Computed values

1. BiSb3Se6 (P21/m), temperature: 300: GGA-PBEsol largest principal value of the PBEsol BTE lattice thermal conductivity tensor at 300 K 0.94 W/(m K), average lattice thermal conductivity of the isotopically pure crystal at 300 K (BTE, PBEsol) 0.58 W/(m K), PBEsol-BTE ratio of four-phonon to total scattering for heat-transporting modes at T = 300 K 11.9 %, thermal-conductivity-weighted median phonon mean free path Λ50 at 300 K (Boltzmann transport, PBEsol) 3.5 nm, phonon thermal conductivity in the a direction at 300 K from the BTE with PBEsol force constants 0.49 W/(m K), BTE-calculated LTC parallel to the b axis at 300 K using the PBEsol functional 0.94 W/(m K)
2. AlBCu2S4 (I-4), temperature: 300: GGA-PBEsol largest principal value of the PBEsol BTE lattice thermal conductivity tensor at 300 K 7.95 W/(m K), average lattice thermal conductivity of the isotopically pure crystal at 300 K (BTE, PBEsol) 7.72 W/(m K), PBEsol-BTE ratio of four-phonon to total scattering for heat-transporting modes at T = 300 K 9.1 %, thermal-conductivity-weighted median phonon mean free path Λ50 at 300 K (Boltzmann transport, PBEsol) 169.0 nm, phonon thermal conductivity in the a direction at 300 K from the BTE with PBEsol force constants 7.52 W/(m K), BTE-calculated LTC parallel to the b axis at 300 K using the PBEsol functional 7.52 W/(m K)
3. beryllium telluride BeTe (F-43m), temperature: 300: GGA-PBEsol largest principal value of the PBEsol BTE lattice thermal conductivity tensor at 300 K 84.52 W/(m K), average lattice thermal conductivity of the isotopically pure crystal at 300 K (BTE, PBEsol) 173.25 W/(m K), PBEsol-BTE ratio of four-phonon to total scattering for heat-transporting modes at T = 300 K 12.9 %, thermal-conductivity-weighted median phonon mean free path Λ50 at 300 K (Boltzmann transport, PBEsol) 196.2 nm, phonon thermal conductivity in the a direction at 300 K from the BTE with PBEsol force constants 84.52 W/(m K), BTE-calculated LTC parallel to the b axis at 300 K using the PBEsol functional 84.52 W/(m K)
4. chalcopyrite AgAlTe2, temperature: 300, grain: 20: GGA-PBEsol largest principal value of the PBEsol BTE lattice thermal conductivity tensor at 300 K 2.19 W/(m K), average lattice thermal conductivity of the isotopically pure crystal at 300 K (BTE, PBEsol) 2.15 W/(m K), PBEsol-BTE ratio of four-phonon to total scattering for heat-transporting modes at T = 300 K 26.2 %, thermal-conductivity-weighted median phonon mean free path Λ50 at 300 K (Boltzmann transport, PBEsol) 88.4 nm, phonon thermal conductivity in the a direction at 300 K from the BTE with PBEsol force constants 2.19 W/(m K), BTE-calculated LTC parallel to the b axis at 300 K using the PBEsol functional 2.19 W/(m K)
5. orthorhombic perovskite CaO3Ti, temperature: 300: GGA-PBEsol largest principal value of the PBEsol BTE lattice thermal conductivity tensor at 300 K 3.50 W/(m K), average lattice thermal conductivity of the isotopically pure crystal at 300 K (BTE, PBEsol) 3.29 W/(m K), PBEsol-BTE ratio of four-phonon to total scattering for heat-transporting modes at T = 300 K 18.9 %, thermal-conductivity-weighted median phonon mean free path Λ50 at 300 K (Boltzmann transport, PBEsol) 1.8 nm, phonon thermal conductivity in the a direction at 300 K from the BTE with PBEsol force constants 3.50 W/(m K), BTE-calculated LTC parallel to the b axis at 300 K using the PBEsol functional 3.14 W/(m K) [observed: thermal conductivity 0.0439 W/(cm K) (335.2 K)]
6. SeTe2Zn3 (Cc), temperature: 300: GGA-PBEsol largest principal value of the PBEsol BTE lattice thermal conductivity tensor at 300 K 10.23 W/(m K), average lattice thermal conductivity of the isotopically pure crystal at 300 K (BTE, PBEsol) 10.13 W/(m K), PBEsol-BTE ratio of four-phonon to total scattering for heat-transporting modes at T = 300 K 15.6 %, thermal-conductivity-weighted median phonon mean free path Λ50 at 300 K (Boltzmann transport, PBEsol) 147.1 nm, phonon thermal conductivity in the a direction at 300 K from the BTE with PBEsol force constants 10.19 W/(m K), BTE-calculated LTC parallel to the b axis at 300 K using the PBEsol functional 9.22 W/(m K)
7. trigonal O2SY2, temperature: 300: GGA-PBEsol largest principal value of the PBEsol BTE lattice thermal conductivity tensor at 300 K 17.62 W/(m K), average lattice thermal conductivity of the isotopically pure crystal at 300 K (BTE, PBEsol) 15.83 W/(m K), PBEsol-BTE ratio of four-phonon to total scattering for heat-transporting modes at T = 300 K 3.5 %, thermal-conductivity-weighted median phonon mean free path Λ50 at 300 K (Boltzmann transport, PBEsol) 60.0 nm, phonon thermal conductivity in the a direction at 300 K from the BTE with PBEsol force constants 17.62 W/(m K), BTE-calculated LTC parallel to the b axis at 300 K using the PBEsol functional 17.62 W/(m K)
8. calcium titanium oxide Ca2Ti3O8 (C2/m), temperature: 300: GGA-PBEsol largest principal value of the PBEsol BTE lattice thermal conductivity tensor at 300 K 3.40 W/(m K), average lattice thermal conductivity of the isotopically pure crystal at 300 K (BTE, PBEsol) 2.97 W/(m K), PBEsol-BTE ratio of four-phonon to total scattering for heat-transporting modes at T = 300 K 21.2 %, thermal-conductivity-weighted median phonon mean free path Λ50 at 300 K (Boltzmann transport, PBEsol) 19.9 nm, phonon thermal conductivity in the a direction at 300 K from the BTE with PBEsol force constants 2.66 W/(m K), BTE-calculated LTC parallel to the b axis at 300 K using the PBEsol functional 2.91 W/(m K)
9. cesium actinium niobium oxide CsAcNb2O7 (P4/mmm), temperature: 300: GGA-PBEsol largest principal value of the PBEsol BTE lattice thermal conductivity tensor at 300 K 2.90 W/(m K), average lattice thermal conductivity of the isotopically pure crystal at 300 K (BTE, PBEsol) 2.18 W/(m K), PBEsol-BTE ratio of four-phonon to total scattering for heat-transporting modes at T = 300 K 20.5 %, thermal-conductivity-weighted median phonon mean free path Λ50 at 300 K (Boltzmann transport, PBEsol) 2.0 nm, phonon thermal conductivity in the a direction at 300 K from the BTE with PBEsol force constants 2.90 W/(m K), BTE-calculated LTC parallel to the b axis at 300 K using the PBEsol functional 2.90 W/(m K)
10. Al2SiTe (I-42d), temperature: 300: GGA-PBEsol largest principal value of the PBEsol BTE lattice thermal conductivity tensor at 300 K 14.26 W/(m K), average lattice thermal conductivity of the isotopically pure crystal at 300 K (BTE, PBEsol) 14.00 W/(m K), PBEsol-BTE ratio of four-phonon to total scattering for heat-transporting modes at T = 300 K 11.4 %, thermal-conductivity-weighted median phonon mean free path Λ50 at 300 K (Boltzmann transport, PBEsol) 212.1 nm, phonon thermal conductivity in the a direction at 300 K from the BTE with PBEsol force constants 14.26 W/(m K), BTE-calculated LTC parallel to the b axis at 300 K using the PBEsol functional 14.26 W/(m K)
11. ordered Hg0.25Cd0.75S (Pmn2_1), temperature: 300: GGA-PBEsol largest principal value of the PBEsol BTE lattice thermal conductivity tensor at 300 K 2.62 W/(m K), average lattice thermal conductivity of the isotopically pure crystal at 300 K (BTE, PBEsol) 2.50 W/(m K), PBEsol-BTE ratio of four-phonon to total scattering for heat-transporting modes at T = 300 K 32.2 %, thermal-conductivity-weighted median phonon mean free path Λ50 at 300 K (Boltzmann transport, PBEsol) 43.1 nm, phonon thermal conductivity in the a direction at 300 K from the BTE with PBEsol force constants 2.44 W/(m K), BTE-calculated LTC parallel to the b axis at 300 K using the PBEsol functional 2.33 W/(m K)
12. chalcopyrite CuGaTe2 (I-42d), temperature: 300: GGA-PBEsol largest principal value of the PBEsol BTE lattice thermal conductivity tensor at 300 K 12.89 W/(m K), average lattice thermal conductivity of the isotopically pure crystal at 300 K (BTE, PBEsol) 13.15 W/(m K), PBEsol-BTE ratio of four-phonon to total scattering for heat-transporting modes at T = 300 K 17.6 %, thermal-conductivity-weighted median phonon mean free path Λ50 at 300 K (Boltzmann transport, PBEsol) 183.1 nm, phonon thermal conductivity in the a direction at 300 K from the BTE with PBEsol force constants 12.89 W/(m K), BTE-calculated LTC parallel to the b axis at 300 K using the PBEsol functional 12.89 W/(m K) [observed: thermal conductivity 5.5 W/(m K) (polycrystal, 97% dense, 300 K, absolute steady-state method)]